At the PBE0@PBE level, MgZn3O4 (P-43m) shows a calculated energy gap of 3.9 eV. Experimentally, Mg0.25Zn0.75O (alloy, wurtzite, P63mc) has a band gap of 3.8 eV (film, 300 K, optical absorption).

According to HSE06@PBE, GaS (R-3m) has a calculated energy gap of 2.3 eV. In the lab, GaS (3-layer polytype, R-3m) shows a band gap of 2.55 eV (film, room-temperature photoluminescence).

At the PBE+D3(BJ) level, BiSbTe$_{3}$ (Cm) (remark: doubtful: the gap is so narrow that the bands may be crossed or inverted) shows a calculated energy gap of 0.1 eV.

According to HSE06@PBE, a ZrO$_{2}$(100) slab (P4$_{2}$/nmc) (9.0 Å thin film) has a calculated energy gap of 4.9 eV. Experimentally, bulk ZrO2 (tetragonal, P42/nmc) has a band gap of 5.8 eV.